Calculated properties

formula  space group  case  method  remark  result  experimental value
P4Se5  Pna21  -  HSE06+D3  -  calculated least direct gap 2.28 eV; density 3.87 g/cm³; energy above competing phases 16 meV/atom  -
NiMn4O5  I4/m  -  r2SCAN+U  -  density 5.63 g/cm³; energy above competing phases 23 meV/atom  -
Ca4YIr  I4/m  -  r²SCAN  -  shear modulus 16 GPa; Young's modulus 40 GPa  -
Sr7Al6HfO18  R-3  -  r²SCAN  -  calculated band gap 4.3 eV  -
Li4Cu2TaVS8  P-4m2  temperature: 300  Boltzmann equation in r2SCAN  -  mean lattice thermal conductivity at 300 K by the Boltzmann equation in r2SCAN 4.19 W/(m K); lattice thermal conductivity in r2SCAN at 300 K in the worst direction 2.45 W/(m K); ratio of the lattice thermal conductivity in r2SCAN at 300 K in the best direction to that in the worst 3.1; mean width of the phonons, as a share of their frequency, in r2SCAN at 300 K 4.3 %; share of the lattice thermal conductivity that is tunnelling between modes at 300 K by the Boltzmann equation in r2SCAN 3.31 %  -
Tc3N  P-6m2  -  r²SCAN  -  net magnetic moment 0.0 μB per atom  -
In2Se3  R3m  -  r²SCAN  -  calculated band gap 1.0 eV  band gap 1.25 eV (alpha (3R), rhombohedral layered, 300 K, scanning tunnelling spectroscopy)
W3C  R-3c  (11-23)-oriented surface  r²SCAN  -  work function 4.9 eV  -
LuScBr4Cl2  C2/m  temperature: 300  Boltzmann equation in r2SCAN+rVV10  -  mean lattice thermal conductivity in r2SCAN with dispersion forces at 300 K 1.99 W/(m K); lattice thermal conductivity in its worst direction at 300 K by the Boltzmann equation in r2SCAN 0.50 W/(m K); ratio of the best direction's lattice thermal conductivity to the worst's at 300 K by the Boltzmann equation in r2SCAN 7.98; mean width of the phonons, as a share of their frequency, at 300 K by the Boltzmann equation in r2SCAN 3.27 %; share of the lattice thermal conductivity that is tunnelling between modes at 300 K by the Boltzmann equation in r2SCAN 6.27 %  -
Cu2HgGeTe3S  Cm  -  r2SCAN+rVV10  only rough, in a semimetal  ratio of the second-greatest to the greatest of the three principal plasma energies 0.85  -
Tl3AsSe3  R3m  -  r2SCAN+rVV10  -  shear modulus 8 GPa; Young's modulus 21 GPa  -
AgAlSi2As4  I-4  temperature: 300, grain: 50, mass of: Ag, mass: 300.0  Boltzmann equation in the hybrid HSE06, with Ag's mass set to 300  -  mean lattice thermal conductivity in grains of 50 nm at 300 K by the Boltzmann equation in HSE06, with one element's mass changed 3.05 W/(m K)  -